First-principles data

## hafnium titanium chromium carbide HfTiCrC (No. 99)
DFT-r2SCAN results
calculated VBM–CBM gap: 0.00 eV

## lithium niobate-type MgGeO<sub>3</sub>
DD-RSH-CAM with spin-orbit coupling results
calculated VBM–CBM gap: 6.14 eV
measured: MgGeO3 (Pbca): optical gap = 5.68 eV (polycrystal, 295 K, diffuse reflectance)

## tantalum bismuth oxide Ta<sub>2</sub>Bi<sub>2</sub>O (No. 139)
r2SCAN+rVV10 results
calculated VBM–CBM gap: 0.00 eV

## Zn<sub>3</sub>TeSe<sub>2</sub>O<sub>4</sub> (No. 4)
r2SCAN+rVV10 results
calculated VBM–CBM gap: 0.29 eV